Q: What does DFT-PBEsol give for S on the N site (next to 4 Hf and 2 Zr) in cubic Hf3ZrN4 (space group No. 221) (1 of 16 replaced)?
A: The mean density of states in a window of roughly ±0.4 eV centred on E_F is 0.303 states/eV per atom.

Q: What does DFT (LDA) give for hexagonal CaGa2 (10-10) (space group No. 194) (thickness t = 11.5 Å) (remark: doubtful: it includes the strain energy of another functional's geometry)?
A: The surface energy per unit area is 1.47 J m-2.

Q: What does PBE+D4 give for a neutral Al-site vacancy (site 2 of 3) in trigonal Ga3Al3PSb5 (space group No. 156) (supercell of 36 atoms)?
A: The calculated energy gap between occupied and unoccupied states is 0.000 eV.

Task: estimate the LAK result for N on the O site (5-fold site) in monoclinic sodium orthoantimonate (space group No. 13) (with 6.25% nitrogen).
Answer: total spin magnetic moment of the cell 1 μ_B and maximum local spin moment 0.610 μ_B

Task: estimate the DFT-r2SCAN result for a neutral B interstitial defect in orthorhombic Hf3ZrCN3 (space group No. 25) (32-atom simulation cell, with respect to the elemental phases) (remark: doubtful: it includes the strain energy of another functional's geometry).
Answer: formation energy E_f 4.07 eV

Q: What does PET-OMat-S (machine-learned potential) give for a neutral Si-site vacancy (site 1 of 2) in monoclinic Pt8GeSi3 (space group No. 10) (24-atom simulation cell, with respect to the elemental phases)?
A: The formation energy E_f is 2.53 eV.

Q: What does PET-OMat-S (machine-learned potential) give for monoclinic IrTeSe (space group No. 8)?
A: The mixing enthalpy with respect to C2/m IrTe2 and C2/m IrSe2 is 14.80 meV/atom.

Q: What does DFT-r2SCAN give for P on the Ge site (site 1 of 3) in triclinic SnSi5C3Ge3 (space group No. 1) (1 of 6 replaced)?
A: The mean density of states in a window of roughly ±0.4 eV centred on E_F is 0.135 states/eV per atom.

Q: What does DFT-PBEsol give for D019 Mg3Sn (0001) (thickness t = 10.4 Å)?
A: The nearest-neighbor distance averaged over all atoms is 3.094 Å, the film thickness (nucleus to nucleus) is 7.814 Å and the shortest interatomic distance d_min is 3.083 Å.

Q: What does DFT-r2SCAN give for trigonal SrZn2P2 (space group No. 164)?
A: The calculated widest DOS gap near the Fermi level E_F is 1.089 eV and the calculated energy gap between occupied and unoccupied states is 1.089 eV.
In the lab, it shows a band gap of 1.7 eV (powder, diffuse reflectance).

Q: What does DFT-r2SCAN give for a (100)-oriented slab of Hf4PtCd (approximately 12 Å in thickness, {001}-oriented with respect to the parent tetragonal axes)?
A: The workfunction is 4.25 eV.

Task: estimate the MACE-MPA-0 (machine-learned potential) result for tetragonal Mn3Fe3Co2 (space group No. 115).
Answer: formation enthalpy 0.05 eV/atom

Q: What does rSCAN give for hexagonal GdCo5 (space group No. 191) (remark: not the ground state)?
A: The mean density of states in a window of roughly ±0.4 eV centred on E_F is 1.129 states/eV per atom, the spin polarization near the Fermi level is -73.22 % and the maximum local spin moment is 6.606 μ_B.

Q: What does DFT-PBEsol give for cubic hafnium oxysulfide (001) (space group No. 198) (thickness t = 5.7 Å)?
A: The calculated energy gap is 2.57 eV.

Q: What does DFT-HSE06 give for a (110) film of InBi (about 10 Å thick, with As for the outermost Bi)?
A: The electron affinity is 4.45 eV.

Q: What does PET-OMat-S (machine-learned potential) give for a neutral Se vacancy in CuZn2InSe4 (space group I-42m) (32-atom cell, from the pure elements)?
A: The formation energy E_f is 2.40 eV.

Task: estimate the DFT-r2SCAN result for N on the O site (next to 2 Cd and 4 Mg) in tetragonal Mg2CdZnO4 (space group No. 123) (1 of 16 replaced).
Answer: unit cell dimension a 4.414 Å, unit cell dimension c 4.352 Å, average bond length at the dopant site (6 nearest neighbors) 2.174 Å and per-atom volume change ΔV/V_0 -0.242 %

Task: estimate the PBE+D3(BJ) result for a two-dimensional crystal of monoclinic Sb4S3Te3 (space group No. 8) (number of layers: 1).
Answer: cleaving energy 0.40 J m-2

Task: estimate the revPBE result for a (110)-oriented slab of titanium hydride (approx. thickness 8 Å, Lu instead of the outermost Ti).
Answer: mean density of states in a window of roughly ±0.2 eV centred on E_F 0.441 states/eV per atom

Task: estimate the DFT-PBEsol result for Ti substituting for Al in rhombohedral BiAlO3 (space group R3c) (1 in 8).
Answer: substitutional energy 0.77 eV

Q: What does MACE-MPA-0 (machine-learned potential) give for a neutral C-on-Ge antisite (next to 4 Ge) in Ge3C (space group P-4m2) (32-atom cell, Ge-rich) (remark: doubtful: it relaxed to a cell whose proportions differ from the given one's by over 8%)?
A: The formation energy E_f is -0.52 eV.

Task: estimate the DFT-PBEsol result for the (001) surface of YNbO4 (space group P2/c) (10.5 Å film).
Answer: surface energy per unit area 1.02 J m-2

Q: What does DFT-PBE give for trigonal WAlN2 (11-20) (space group No. 156) (thickness t = 8.9 Å)?
A: The mean density of states in a window of roughly ±0.2 eV centred on E_F is 0.278 states/eV per atom.

Q: What does DFT-PBE give for B2 cobalt aluminide?
A: The atomic volume is 11.6 A^3/atom.

Q: What does r2SCAN+D3(BJ) give for hexagonal NbW2MoSe8 (space group No. 187)?
A: The unit cell dimension a is 3.338 Å and the unit cell dimension c is 25.93 Å.

Q: What does AM05 give for a neutral Ba-site vacancy (site 1 of 3) in monoclinic Ba5SrO6 (space group No. 12) (supercell of 24 atoms)?
A: The calculated widest DOS gap near the Fermi level E_F is 2.730 eV and the calculated energy gap between occupied and unoccupied states is 0.000 eV.

Q: What does DFT-PBEsol give for monoclinic WGeSi (100) (space group No. 12) (thickness t = 8.3 Å)?
A: The mean density of states in a window of roughly ±0.2 eV centred on E_F is 0.532 states/eV per atom.

Q: What does DFT-r2SCAN give for In on the Ge site in orthorhombic Pt4GeSi (space group No. 65) (1 of 4 replaced)?
A: The unit cell dimension a is 5.660 Å, the unit cell dimension b is 6.070 Å, the unit cell dimension c is 5.715 Å, the average bond length at the dopant site (8 nearest neighbors) is 2.651 Å and the per-atom volume change ΔV/V_0 is 2.067 %.

Task: estimate the DFT (LDA) result for a two-dimensional crystal of hexagonal MoSSe (space group No. 186) (3 monolayers).
Answer: calculated energy gap 0.23 eV
In experiments on MoSSe (P3m1), the optical gap is 1.68 eV (film, 1 layer, photoluminescence).

Task: estimate the PBE+D3(BJ) result for orthorhombic tungsten disulfide (space group No. 31).
Answer: mean density of states in a window of roughly ±0.4 eV centred on E_F 0.296 states/eV per atom

Q: What does HSE06@PBE give for a sheet of Janus SnSSe (space group P3m1) (4 layers) (remark: doubtful)?
A: The valence band maximum below the vacuum level is 6.83 eV.

Q: What does DFT-PBE give for HfTiO4 (space group P21/m)?
A: The calculated widest DOS gap near the Fermi level E_F is 3.217 eV and the calculated energy gap between occupied and unoccupied states is 3.217 eV.
When HfTiO4 (orthorhombic, Pbcn) is measured, the optical gap is 3.42 eV (film, as deposited, indirect allowed transition, XPS Hf:Ti 0.48:0.52, optical absorption).